DFT-PBE gives TiAl$_{5}$ in C2/m (constrained to the NiAl$_{5}$ lattice) a calculated band gap of 0.00 eV.

DFT-HSE06 gives Li$_{4}$Nb$_{3}$Mn$_{3}$Te$_{2}$O$_{16}$ in Cm (+2.4% uniaxial deformation along [010]) (remark: not the ground state) a calculated band gap of 1.64 eV.

GW (G0W0 from PBE) predicts that Ba2ZrTiO6 in Fm-3m (at 5 GPa) has a calculated band gap of 3.83 eV. Experimentally, Ba2ZrTiO6 (alloy, Pm-3m) at ambient pressure has a band gap of 3.3 eV (diffuse reflectance).

DFT-PBEsol predicts that SnGeO$_{4}$ in Cmmm (under uniaxial strain of +2.4% in the [010] direction, other dimensions fixed) has a calculated band gap of 0.80 eV.

HSE06@PBE gives 3R-MoSSe in R3m a calculated band gap of 1.11 eV. Experiment gives MoSSe (P3m1) a band gap of 1.96 eV (film, 1 layer, 13 K, scanning tunnelling spectroscopy).

DFT-PBE gives MgZn3Te4 in Pm a calculated band gap of 1.26 eV. In the lab, MgZn3Te4 (alloy, F-43m) shows a band gap of 2.4 eV (UV-vis-NIR transmittance).

DFT-r2SCAN gives In$_{2}$GaAlP$_{4}$ in P1 (P1 ordered phase, 50% dissimilar pairs) a calculated band gap of 1.58 eV. In experiments on Al0.25Ga0.25In0.5P (alloy, F-43m), the band gap is 2.25 eV (disordered alloy, at direct-indirect crossover composition).

DFT-PBE gives a 2D slab of Hf$_{3}$TaSe$_{8}$ a calculated band gap of 0.00 eV.

DFT-PBE gives cubic BaTiO$_{3}$ a calculated band gap of 1.76 eV. Measurements on it find a band gap of 3.41 eV (thermal gap from high-temperature equilibrium conductivity (above 600 C), conductivity minimum vs PO2).

PBE0 gives perovskite-type RbNbO3 in Amm2 a calculated band gap of 4.27 eV.

DFT-PBE predicts that NiAg in R-3m (+1.5% uniaxial strain along [0001]) has a calculated band gap of 0.00 eV.

DFT-r2SCAN predicts that rock-salt InN in Fm-3m has a calculated band gap of 0.43 eV. When InN (phase not stated) is measured, the band gap is 0.7 eV (approximate, revised value).

DFT (LDA) gives InScO3 in R3c (at 10 GPa) a calculated band gap of 3.04 eV.

DFT-PBEsol gives InAlNAs in Pmm2 a calculated band gap of 0.00 eV.

DFT-PBEsol predicts that LiGaO2 in Pna21 has a calculated band gap of 3.15 eV. In the lab, LiGaO2 (Pna21) shows a band gap of 5.2 eV.

AM05 predicts that TaVO$_{5}$ in I4mm (constrained to the TaNbO$_{5}$ lattice) (remark: doubtful: the gap is so narrow that the bands may be crossed or inverted) has a calculated band gap of 0.02 eV.

r²SCAN+rVV10 gives SnCl2 in P-3m1 a calculated band gap of 2.23 eV. Experiment gives SnCl2 (Pnma) a band gap of 3.9 eV.

PBE0@PBE gives a 2D slab of InS (ε$_{biax}$ = +1.5% in plane) a calculated band gap of 3.17 eV.

DFT-HSE06 gives Sr2ZrTiO6 in I4/m (+3% biaxial strain in the (110) plane) a calculated band gap of 3.88 eV.

r²SCAN+rVV10 gives PtS2 in P-3m1 (+1.6% uniaxial strain along [1-100]) (remark: doubtful: it relaxed to a cell whose proportions differ from the given one's by over 8%) a calculated band gap of 0.65 eV. Measurements on unstrained PtS2 (P-3m1) find a band gap of 0.95 eV.

HSE06@PBE gives CsCl-type CsBr ((110) biaxial strain, ε$_{∥}$ = +2.4%, ε$_{⊥}$ = 0) a calculated band gap of 5.53 eV. When unstrained CsBr (CsCl type, Pm-3m) is measured, the band gap is 7.3 eV (mostly low-temperature values).

DFT-PBE predicts that Co$_{6}$HfSiGe$_{5}$ in P6mm has a calculated band gap of 0.00 eV.

PBEsol+D3(BJ) gives ZnCdGa$_{4}$Se$_{8}$ in C2 (constrained to the ZnCdAl$_{4}$Se$_{8}$ lattice) a calculated band gap of 1.38 eV.

HSEsol predicts that rutile HfO$_{2}$ in P4$_{2}$/mnm has a calculated band gap of 5.51 eV. As measured, HfO2 (phase not stated) has a band gap of 5.55 eV.